How well do first-principles methods describe Er4Ni2InGe4 (C2/m)?

Volume: calculated: r2SCAN meta-GGA 19.18 Å³/atom | experiment: 19.34 Å³/atom (293 K, diffraction)